Computed values

## tetragonal Al3P2As in P-4m2, neutral Al vacancy (VAl) (site 2 of 4), 48-atom cell
r²SCAN results
remark: doubtful: the cell, or its vacuum, may be too small for this result
calculated widest gap near the Fermi level: 1.323 eV

## SnC2N2S2 in P-1
DD-RSH-CAM results
calculated widest gap near the Fermi level: 3.851 eV
calculated gap between filled and empty levels: 3.851 eV
experiment: optical gap 3.37 eV (powder, diffuse reflectance)

## monoclinic UCu2P2O10 in C2/m
rVV10+U results
remark: doubtful: the moment doesn't fit the electron count, so bands are partly filled on this k-mesh
calculated widest gap near the Fermi level: 1.794 eV
calculated gap between filled and empty levels: 0.000 eV

## cotunnite HfO2 in Pnma, Te substituting for Hf, 1 in 8
r²SCAN results
calculated widest gap near the Fermi level: 3.425 eV
calculated gap between filled and empty levels: 3.425 eV
experiment: undoped HfO2 (phase not stated): band gap 5.5 eV

## monoclinic KTO (KTaO3) in C2/c, neutral Ta vacancy (VTa) (6-fold site), 40-atom cell
HSE results
calculated widest gap near the Fermi level: 4.243 eV
calculated gap between filled and empty levels: 0.257 eV
net spin moment of the cell: 1 μB
largest spin moment on one atom: 0.200 μB
experiment: undoped KTaO3 (Pm-3m): band gap 3.4 eV

## cubic ordered AlSb0.75P0.25 in P-43m, substitutional Si impurity at the Sb site (SiSb), 8.33% Si
HSE results
calculated widest gap near the Fermi level: 1.305 eV
calculated gap between filled and empty levels: 0.000 eV

## AgAlS2 in P3m1, Sn substituting for S (4-fold site), 1 in 18
HSE results
remark: doubtful: the run may have ended in a false, metastable or unconverged electronic or spin state
calculated widest gap near the Fermi level: 0.665 eV
calculated gap between filled and empty levels: 0.000 eV
net spin moment of the cell: 0.250 μB
largest spin moment on one atom: 0.064 μB
experiment: undoped AgAlS2 (I-42d): band gap 3.13 eV (single crystal, room-temperature gap)

## tetragonal Ba2ZrSnO6 in I4/mmm, substitutional F impurity at the O site (FO), 1 in 18
HSE results
remark: doubtful: a missing or small moment may come from starting with too little spin, or none
calculated widest gap near the Fermi level: 3.956 eV
calculated gap between filled and empty levels: 0.000 eV
net spin moment of the cell: 0.000 μB
largest spin moment on one atom: 0.000 μB
experiment: undoped BaZr0.5Sn0.5O3 (alloy, Pm-3m): band gap 4.2 eV (UV-vis diffuse reflectance at room temperature)

## orthorhombic Al4N3P in Cmc21, neutral N vacancy (VN) (site 2 of 2), 48-atom cell
r2SCAN+D4 results
calculated widest gap near the Fermi level: 1.012 eV
calculated gap between filled and empty levels: 1.012 eV

## Ge5Si in R32
HISS+SOC results
calculated widest gap near the Fermi level: 0.865 eV
calculated gap between filled and empty levels: 0.865 eV

## tetragonal Rb2CrH5 in P4/mmm
revM11 results
remark: not the ground state
calculated widest gap near the Fermi level: 7.905 eV
calculated gap between filled and empty levels: 7.905 eV
largest spin moment on one atom: 3.091 μB

## trigonal Cs2CoS2F in P-3m1, neutral S vacancy (VS), 24-atom cell
HSE results
remark: doubtful
calculated widest gap near the Fermi level: 0.831 eV
calculated gap between filled and empty levels: 0.519 eV
net spin moment of the cell: 2 μB
largest spin moment on one atom: 0.898 μB

## monoclinic Ga4Al3P3As4 in Cm, neutral As-on-Al antisite (AsAl) (next to 1 As and 3 P), 28-atom cell
HSE results
calculated widest gap near the Fermi level: 0.593 eV
calculated gap between filled and empty levels: 0.593 eV

## BaTiO3 in C2221
DD-RSH-CAM results
calculated widest gap near the Fermi level: 4.768 eV
calculated gap between filled and empty levels: 4.768 eV
experiment: BaTiO3 (tetragonal, P4mm): band gap 3.3 eV

## palmierite-type strontium orthovanadate
DD-r2SCANH results
calculated widest gap near the Fermi level: 6.627 eV
calculated gap between filled and empty levels: 6.627 eV
experiment: band gap 3.75 eV (powder, UV-vis diffuse reflectance)

## orthorhombic BiSF in Pnma, neutral native F interstitial (F_i), 24-atom cell
SCAN0 results
remark: doubtful
calculated widest gap near the Fermi level: 2.347 eV